DFT results

* ordered HfSTe0.5Se0.5 [No. 44]: r2SCAN mean atomic volume 26.2 Å³ per atom
* Al3Ga3N5P [No. 25], ε_[010] = -0.5%, uniaxial: PET-OMat-S (machine-learned potential) mean atomic volume 12.4 Å³ per atom
* NiCoPdV [No. 47]: PBEsol mean atomic volume 11.8 Å³ per atom
* Pt7Rh2 [No. 69]: PBEsol mean atomic volume 14.7 Å³ per atom
* In2AlSe4 [I-4], -0.75% biaxial strain in the (001) plane: PET-OMat-S (machine-learned potential) mean atomic volume 30.4 Å³ per atom
* LaFCl2 [R3m], +1.5% uniaxial strain along [1-100]: vdW-DF2 mean atomic volume 25.4 Å³ per atom
* ordered MgSi0.25Ge0.75P0.5As1.5 [No. 1], ε_[001] = +0.75%, uniaxial: PET-OMat-S (machine-learned potential) mean atomic volume 24.5 Å³ per atom
* ordered LiIn0.5Ga0.5S2 [No. 121]: PET-MAD-S 1.6+D3(BJ) (machine-learned potential) mean atomic volume 20.7 Å³ per atom
* Pd2GdSi2 [No. 139], ε_[001] = -1.5%, uniaxial: r2SCAN mean atomic volume 17.1 Å³ per atom
* ordered Ag2Cd0.5Hg0.5Br4 [No. 38]: revTPSS mean atomic volume 34.2 Å³ per atom
* Pd2HfSe6 [No. 12], (010) biaxial strain, ε = +1%: r²SCAN+rVV10 mean atomic volume 23.6 Å³ per atom
* Ni8Fe3Mn [No. 69]: PBEsol mean atomic volume 10.7 Å³ per atom
* ZrTa2Fe3 [P4/mmm], +1.2% biaxial strain in the (001) plane: PET-OMat-S (machine-learned potential) mean atomic volume 15.1 Å³ per atom
* MnCa2Br6 [No. 148]: BEEF-vdW mean atomic volume 33.6 Å³ per atom
* Li2IrCd [No. 139]: LDA mean atomic volume 13.7 Å³ per atom
* Cu4AgPt2Ru [No. 166]: r2SCAN mean atomic volume 13.5 Å³ per atom
* Sc4N2Se3 [No. 12]: HSE06 mean atomic volume 19.0 Å³ per atom
* Mg2NF [I41/amd]: r²SCAN+D3(BJ) mean atomic volume 10.7 Å³ per atom; vs experimental value: volume = 11.00 Å³/atom (diffraction)
* Pb2CdSSe2 [I4mm], -1.6% biaxial strain in the (001) plane: PET-MAD-S 1.6 (machine-learned potential) mean atomic volume 25.9 Å³ per atom
* NiCo2Ir [No. 139]: PET-OMat-S (machine-learned potential) mean atomic volume 11.8 Å³ per atom
* Nb9Mo [No. 123]: PBEsol mean atomic volume 17.2 Å³ per atom
* SrH2 [P63/mmc]: r2SCAN mean atomic volume 13.9 Å³ per atom; vs experimental value: SrH2 (Pnma): volume = 14.93 Å³/atom (293 K, diffraction)
* V3Hf3GeSi2 [P-62m]: PBEsol mean atomic volume 16.5 Å³ per atom
* Ni3Fe3Mn [No. 160]: SevenNet-0 (machine-learned potential) mean atomic volume 10.8 Å³ per atom